DFT results

We ran PBEsol on 6H-SiC (P63mc) (-0.5% biaxial strain in the (10-10) plane) and found that its εs is 11. In the lab, unstrained SiC (6H, P63mc) shows a static permittivity of 9.7.

We ran r²SCAN on trigonal HfPb₂O₆ (hafnium lead oxide) (P3̄1m) and found that its εs is 21.

When trigonal zinc sulfide (ZnS) (P3m1) (+5.4% [0001]/[11̄00] shear strain) is calculated with PBEsol, the εs is 9. Experimentally, unstrained ZnS (F-43m) has a static permittivity of 8.9 (300 K, oscillator fit to infrared reflectivity).

We ran r²SCAN on zinc aluminate spinel (-3% biaxial strain parallel to (110)) and found that its εs is 8. Experiment gives unstrained ZnAl2O4 (spinel, Fd-3m) a static permittivity of 8.5 (ceramic, microwave frequency).

We ran PBEsol on orthorhombic MgZnPtO₄ (magnesium zinc platinum oxide) (Imma) (remark: doubtful) and found that its εs is 10.

We ran PBEsol on orthorhombic SrCaTi₂O₆ (strontium calcium titanium oxide) (Pmc2₁) and found that its εs is 211. Experimentally, Sr0.5Ca0.5TiO3 (alloy) has a static permittivity of 236 (ceramic, at 1.2 GHz).

When ScGa2N3 (Imm2) is calculated with PBEsol, the εs is 12.

When Mg2Cd2STe3 (Cm) (at 1.5 GPa) is calculated with PBEsol (remark: doubtful), the εs is 9.

We ran r²SCAN on rhombohedral CdBe₆S₇ (cadmium beryllium sulfide) (R3m) and found that its εs is 8.

When rhombohedral Mg₃Ga₂O₆ (magnesium gallium oxide) (R3m) ((0001) in-plane biaxial strain of -2.4%, no out-of-plane cell relaxation) is calculated with r²SCAN, the εs is 10.

We ran PBEsol on triclinic GaPOSe₂S (P1) and found that its εs is 9.

We ran PBEsol on cubic LiHfRhSi (lithium hafnium rhodium silicide) (F4̄3m) and found that its εs is 27.

When orthorhombic MgZnSnO₄ (magnesium zinc tin oxide) (Imma) is calculated with PBEsol, the εs is 10.

When tetragonal Ba₄SrAu₂O₈ (barium strontium gold oxide) (I4/mmm) is calculated with r²SCAN, the εs is 22.

We ran r²SCAN on tetragonal Na₃BrI₂ (I4/mmm) and found that its εs is 8.

We ran PBEsol on InAl4P5 (Imm2) and found that its εs is 11.

When hexagonal NaBrF₂ (P6₃/mmc) (-1% [0001] uniaxial strain) is calculated with r²SCAN, the εs is 6.

We ran r²SCAN on FrLaO2 (P63/mmc) (on the lattice of FrYO2) and found that its εs is 16.

We ran PBEsol on Sc2Ga3N5 (Imm2) (on the lattice of Sc2Al3N5) and found that its εs is 11.

We ran r²SCAN on monoclinic MgBeCd₄Se₂Te₄ (C2) (under uniaxial strain of +2% in the [010] direction, other dimensions fixed) and found that its εs is 10.

When RbCsGaF5 (Pmmm) is calculated with r²SCAN, the εs is 6.

We ran PBEsol on tetragonal ZrTiGe₂O₈ (I4̄) and found that its εs is 26.

We ran r²SCAN on monoclinic NaSr₂LaSe₄ (sodium strontium lanthanum selenide) (P2/m) and found that its εs is 13.

When monoclinic intermetallic CsRbLiBi (P2₁/m) is calculated with PBEsol (remark: doubtful), the εs is 13.

When tetragonal CsKSe (cesium potassium selenide) (P4₂/mmc) is calculated with PBEsol, the εs is 8.

When rock-salt magnesium selenide (Fm3̄m) (-4.5% [111] uniaxial strain) is calculated with r²SCAN, the εs is 16.

When monoclinic Ca₄LaB₃O₁₀ (Cm) (at 10 GPa) is calculated with PBEsol, the εs is 10. Measurements on Ca4LaB3O10 (Cm) at ambient pressure find a static permittivity of 9.87 (along a, free permittivity ε11).

When antifluorite dimagnesium carbide (+1.5% biaxial strain parallel to (110)) is calculated with LDA, the εs is 17.

When monoclinic CaIn₂S₃O (Cm) is calculated with PBEsol, the εs is 15.

We ran PBEsol on monoclinic GeZr₂O₆ (Cm) and found that its εs is 22.

We ran r²SCAN+D3(BJ)-ATM on rhombohedral RbTlSe (rubidium thallium selenide) (R3m) (fixed RbTlS cell) and found that its εs is 9.

We ran PBEsol on orthorhombic magnesium orthosilicate (Mg₂SiO₄) (Cmc2₁) (-1.2% biaxial strain parallel to (001)) and found that its εs is 14. Experiment gives unstrained Mg2SiO4 (forsterite, Pnma) a static permittivity of 6.2 (at 1 MHz).